First-principles data

| crystal | space group | measured | theory | ΔEf [eV/atom] |
|---|---|---|---|---|
| orthorhombic RbPSe₆ | Pca2₁, No. 29 | - | PBE0 | -0.40 |
| Rh2VSn | I4/mmm | - | HSE06 | -0.79 |
| pyrite-type MnTe₂ | - | formation enthalpy = -124.7 kJ/mol (powder, 298 K, EMF with liquid electrolyte) | r²SCAN | -0.41 |
| NASICON-type RbTi₂(PO₄)₃ | - | - | LDA | -2.91 |
| LiIn | Fd-3m | - | rVV10 | -0.24 |
| β-K₃AlF₆ | - | K3AlF6 (I41/a): formation enthalpy = -795 kcal/mol (298 K) | r²SCAN | -3.43 |
| rhombohedral TlBiTe₂ | R-3m, No. 166 | - | r²SCAN+D3 | -0.35 |
| antifluorite Li₂O | - | formation enthalpy = -597.9 kJ/mol (cubic, 298.15 K) | BEEF-vdW, with its ensemble's spread | -1.91 |
| antifluorite Mg₂Sn | - | formation enthalpy = -0.2645 eV/atom | r²SCAN+D4 | -0.28 |
| cubic FeAl₂O₄ | Fd-3m, No. 227 | formation enthalpy = -470 kcal/mol (298 K) | r²SCAN+D4 | -2.78 |
| Heusler Rh2MnGe | Fm-3m | - | rVV10 | -0.36 |
| NaCl-type GdAs | - | formation enthalpy = -74.4 kcal/mol (NaCl structure) | RPBE | -1.48 |
| Mn3B4 | Immm | formation enthalpy = -236.4 kJ/mol (orthorhombic, 298 K) | HSE06 | -0.11 |
| KEuPSe4 | P21/m | - | r²SCAN | -1.16 |
| chalcopyrite ZnSiAs2 | I-42d | formation enthalpy = -92.9 kJ/mol | r²SCAN+rVV10 | -0.27 |
| titanite (CaTiSiO₅) | C2/c, No. 15 | CaTiSiO5 (sphene): formation enthalpy = -2596.6 kJ/mol, or -3.364 eV/atom (298.15 K) | SCAN | -3.36 |